BeO [P42/mnm], +1% biaxial strain in the (001) plane
functional: r2SCAN meta-GGA
mean atomic volume: 7.2 Å3/atom
experiment: unstrained BeO (P42/mnm): volume 6.97 Å³/atom (diffraction)

anatase-type SnO2
functional: DFT (PBEsol)
static dielectric constant κ: 9.6
experiment: SnO2 (cassiterite, P42/mnm): static permittivity 13 (natural mineral, dielectric-liquid separation method)

HgS [P3221, No. 154], using the HgSe cell parameters
functional: DFT (PBE)
computed band-gap energy: 1.97 eV
experiment: unstrained HgS (cinnabar (alpha), P3121): band gap 2.1 eV (direct)

AgHgAsTe3 [Cc]
functional: r2SCAN meta-GGA
average first-shell bond length around the Te site: 2.819 angstrom

Al2NP [P3m1, No. 156], biaxial ε_∥ = -1%, (0001) plane
functional: PET-MAD-S 1.6 (machine-learned potential)
mean atomic volume: 14.7 Å3/atom

InGaCdO4 [R3m, No. 160], sheared by +6.75% between the [1-100] and [11-20] axes
functional: PBE+D3(BJ)
computed band-gap energy: 0.55 eV

In5AlAs2Sb4 [P3m1]
functional: PET-OMAD-S (machine-learned potential)
lowest zone-center optical phonon frequency (negative if imaginary): 24.00 1/cm

γ-TiCu, at 16 GPa
functional: DFT (PBEsol)
electronic density of states near the Fermi level (within about 0.2 eV): 0.547 states/eV per atom
mean carrier speed at the Fermi energy: 4.180 10⁵ m/s
melting temperature T_m: 1364 K
experiment: TiCu (P4/nmm) at ambient pressure: melting point 982 °C

CdSnS2 [R-3m, No. 166]
functional: DFT (PBEsol)
remark: without LO-TO splitting
ω_max(Γ): 239 1/cm

GeZnO2 [P4mm, No. 99]
functional: rev-vdW-DF2
mean atomic volume: 15.1 Å3/atom

Fe3CoPt3Ni5 [Pmm2, No. 25], biaxial ε_∥ = -1.5%, (001) plane
functional: DFT (PBE)
maximum distance from Fe to its first-shell neighbors: 2.703 angstrom
strain along the (001) plane normal: 1.712 %

YTiO3 [Pm-3m]
functional: DFT (PBEsol)
lowest zone-center optical phonon frequency (negative if imaginary): -113.3 1/cm

AlInN2 [R-3m, No. 166]
functional: DFT (PBE)
mean atomic volume: 10.8 Å3/atom

HgZn3S2Se2 [Amm2, No. 38], biaxial ε_∥ = -1%, (010) plane
functional: DFT (PBEsol)
mean atomic volume: 21.9 Å3/atom

NaLiNb2O6 [R3, No. 146]
functional: GW (G0W0@PBE)
computed band-gap energy: 4.62 eV

δ-NbN
functional: DFT (PBEsol)
remark: doubtful: it includes the strain energy of another functional's geometry
relative energy E_rel vs. the WC-type polymorph: 163.6 meV atom⁻¹